r²SCAN+rVV10 predicts that BPdPt (Cm) has a N(E) within ~0.4 eV of E_F of 0.253 states/eV per atom.
PBEsol predicts that BNi4Y (P6/mmm) (P = 5 GPa) has a N(E) within ~0.4 eV of E_F of 0.560 states/eV per atom.
PBEsol predicts that Co3Ni2Pt (I41/amd) (biaxially strained by -1.2% in the (001) plane) has a N(E) within ~0.4 eV of E_F of 1.194 states/eV per atom, a spin polarization ratio near the Fermi energy of -60.24 %, a largest atomic spin magnetic moment of 1.697 Bohr magnetons, an E_strained − E_unstrained of 3.281 meV atom⁻¹ and a mean biaxial stress (tension positive) of -3.655 GPa.
HSE06 gives D8m Si3W5 a N(E) within ~0.4 eV of E_F of 0.436 states/eV per atom.
TM predicts that Al5Mn2Sc (I4/mmm) (biaxially strained by +1.6% in the (001) plane) has a N(E) within ~0.4 eV of E_F of 0.461 states/eV per atom and a largest atomic spin magnetic moment of 2.598 Bohr magnetons.
PBEsol gives Co4NiS8V (R3m) (biaxially strained by +3% in the (0001) plane) a N(E) within ~0.4 eV of E_F of 0.514 states/eV per atom, a spin polarization ratio near the Fermi energy of -12.89 %, a largest atomic spin magnetic moment of 0.919 Bohr magnetons, an E_strained − E_unstrained of 17.72 meV atom⁻¹ and a mean biaxial stress (tension positive) of 6.490 GPa.
In the lab, FePt (P4/mmm) shows an ordered moment of 2.8 μB (for Fe, by neutron diffraction, on a bulk sample). r²SCAN+rVV10 predicts that fct FePt (biaxially strained by -0.8% in the (001) plane) (remark: not the ground state) has a N(E) within ~0.4 eV of E_F of 0.869 states/eV per atom, a largest atomic spin magnetic moment of 3.313 Bohr magnetons, an E_strained − E_unstrained of 1.715 meV atom⁻¹ and a mean biaxial stress (tension positive) of -2.345 GPa.
MGGAC predicts that MoS6Se2Sn3 (Pm) (remark: doubtful: the average over energy may be far from the value at the Fermi level itself, and can even change the other way) has a N(E) within ~0.4 eV of E_F of 0.237 states/eV per atom.
LDA predicts that ReWS2Se2 (Pm) has a N(E) within ~0.4 eV of E_F of 0.172 states/eV per atom.
Measurements on unstrained Sb2U (ZrSiS type, P4/nmm) find an ordered moment of 1.9 μB (for U). PBEsol predicts that Sb2U (P4/nmm) (+1.5% strain applied along the [100] axis) has a N(E) within ~0.4 eV of E_F of 2.138 states/eV per atom, a largest atomic spin magnetic moment of 1.825 Bohr magnetons, an E_strained − E_unstrained of 0.831 meV atom⁻¹ and a σ (uniaxial, tension positive) of 0.752 GPa.
PBEsol gives La6SbBi5 (C2/m) (+1.5% uniaxial strain along [100], other dimensions held) a N(E) within ~0.4 eV of E_F of 0.212 states/eV per atom, an E_strained − E_unstrained of 2.106 meV atom⁻¹ and a σ (uniaxial, tension positive) of 1.304 GPa.
r²SCAN+D3(BJ) gives Pt3ZrTeSe7 (P3m1) (at 1.5 GPa) a N(E) within ~0.4 eV of E_F of 0.267 states/eV per atom.